Computed values

Q: What does HSE06 with spin-orbit coupling give for rhombohedral bismuth?
A: The calculated band gap is 0.00 eV.
As measured, it has a smallest direct gap of 0.01 eV (semimetal, gap at L point, approximate).

Task: estimate the G0W0 with spin-orbit coupling result for Ga$_{2}$TeSe$_{2}$ (I4$_{1}$md, #109).
Answer: calculated band gap 2.82 eV

Q: What does HSE06 give for Ca$_{2}$AlO$_{3}$Cl (P4/nmm, #129)?
A: The calculated band gap is 5.68 eV.

Q: What does PBE0 give for Ba16Hf7ZrO32 (P4/mmm)?
A: The calculated band gap is 5.59 eV.

Q: What does HSE06 give for ScSeBr (Pmmn, #59)?
A: The calculated band gap is 2.31 eV.

Q: What does DD-r2SCANH with spin-orbit coupling give for spinel magnesium gallate?
A: The calculated band gap is 6.65 eV.

Task: estimate the r2SCAN+rVV10 result for Ag3SbTe2S2 (C2).
Answer: calculated band gap 0.53 eV

Task: estimate the r2SCAN+rVV10 result for ordered Mg$_{0.5}$Zn$_{0.5}$S (P$\bar{4}$m2, #115).
Answer: calculated band gap 3.22 eV

Q: What does HSE06 give for CuAlSnSe$_{4}$ (I$\bar{4}$, #82)?
A: The calculated band gap is 1.77 eV.
In experiments on CuAlSnSe4 (tetragonal), the band gap is 1.9 eV.

Task: estimate the G0W0 with spin-orbit coupling result for PbSb2O6-type strontium metaantimonate (P$\bar{3}$1m, #162).
Answer: calculated band gap 5.68 eV
Experimentally, it has a band gap of 5.0 eV (powder, optical).

Q: What does DD-r2SCANH with spin-orbit coupling give for AgCu7Ge8O8N8 (Cm)?
A: The calculated band gap is 2.82 eV.

Task: estimate the r2SCAN+U result for Cu$_{2}$NiMnO$_{4}$ (P2/m, #10).
Answer: calculated band gap 0.30 eV